First-principles data

CHGNet 0.3.0 (machine-learned potential) predicts that fcc In has an elastic constant C11 of 36.36 GPa, an elastic constant C12 of 34.01 GPa and an elastic constant C44 of -1.21 GPa. PBEsol predicts that WMoN2 (P-3m1) (uniaxial strain ∥ [0001]: +0.5%) has a mean transverse strain of -0.141 %. PBE+D3(BJ) gives WSeTe (P63mc) a hole mass (harmonic mean over directions) of 0.954 m_e. PBE+D3(BJ) gives AuBiO2 (P4mm) a volume of 15.5 Å³ per atom. GFN1-xTB (tight binding) predicts that wurtzite AlP (P63mc) has a volume of 21.5 Å³ per atom. vdW-DF predicts that YNbO4 (P-4m2) (pressurized to 15 GPa) has a computed band gap of 1.59 eV. In experiments on YNbO4 (C2/c) at ambient pressure, the optical gap is 4.3 eV (luminescence excitation spectrum). r2SCAN predicts that NbC (Fm-3m) (lattice parameters set to ZrC values) has a density of states within about 0.2 eV of the Fermi level of 0.427 states/eV per atom and a mean Fermi velocity of 7.299 10⁵ m/s. PBE gives Au (Fm-3m) a volume of 17.9 Å³ per atom. When it is measured, the volume is 16.88 Å³/atom (293 K, diffraction). PBE+D4 predicts that a sheet of Bi2Sb2SeTe2S3 (remark: doubtful) has an electron affinity of 4.53 eV. GFN1-xTB (tight binding) gives 2H-WSe2 (P63/mmc) (+2% biaxial strain in the (0001) plane, other dimensions held) a lowest optical phonon at the zone centre (negative if imaginary) of 21.08 cm⁻¹. PBE gives Sn3GeO8 (Cm) a density of 5.657 g/cm³, a mean distance to the nearest neighbour of 1.952 Å, a lattice constant a of 12.80 Å, a lattice constant b of 3.956 Å, a lattice constant c of 6.755 Å and a β of the conventional cell of 107.1 °. r2SCAN gives Ru2Si (Pnma) ((100) biaxial strain, ε∥ = +2%, ε⊥ = 0) a density of states within about 0.4 eV of the Fermi level of 0.783 states/eV per atom, an energy relative to the unstrained cell of 20.98 meV/atom and a mean in-plane stress, positive in tension of 12.17 GPa. PBE gives Ga4PAs3 (P3m1) (pressurized to 3 GPa) a mean electron mass of 0.09 electron masses. In the lab, GaP0.25As0.75 (alloy, F-43m) shows an electron mass of 0.15 m_e (5.7e+18 carriers per cm³, 300 K, n-type, reflectivity and Faraday rotation). PBEsol predicts that MoVN2 (P4/mmm) (lattice parameters set to NbVN2 values) has a net moment of 0.07 μB per atom. PBE gives TiHfSi (P63/mmc) a volume of 16.8 Å³ per atom. PET-OMat-S (machine-learned potential) gives Zr2NbGe6 (C222) a volume of 17.7 Å³ per atom. PW91 gives Heusler MnCo2Sb a mean Fermi velocity of 4.916 10⁵ m/s and a largest spin moment on one atom of 3.564 μB. PBE+U gives CuMnP2O7 (P21) a largest spin moment on one atom of 4.600 μB. PBEsol gives Cs2SnF6 (Fm-3m) (at 5 GPa) a hole mass (harmonic mean over directions) of 3.141 m_e. PBE gives BaSrTi2O6 (P4/mmm) (+0.8% uniaxial strain along [001]) a lattice constant a of 3.976 Å, a lattice constant c of 8.027 Å, a density of 5.454 g/cm³, a mean distance to the nearest neighbour of 2.148 Å, a shortest distance from Ti to its first shell of neighbours of 1.963 Å and a longest distance from Ti to its first shell of neighbours of 2.051 Å. PET-OMAD-S (machine-learned potential) gives Sc2GaN3 (P-3m1) ((0001) biaxial strain, ε = +1%) an energy relative to the unstrained cell of 2.990 meV/atom and a mean in-plane stress, positive in tension of 4.453 GPa. PBEsol predicts that a sheet of GaAlO3 has a hole mass (harmonic mean over directions) of 4.866 m_e. PBE predicts that V2Cu2Al3Ge5 (Cmcm) has a volume of 16.1 Å³ per atom. PET-MAD-S 1.6 (machine-learned potential) gives Ge3Si3N8 (Cc) (remark: without LO-TO splitting) a top optical phonon of 987 cm⁻¹.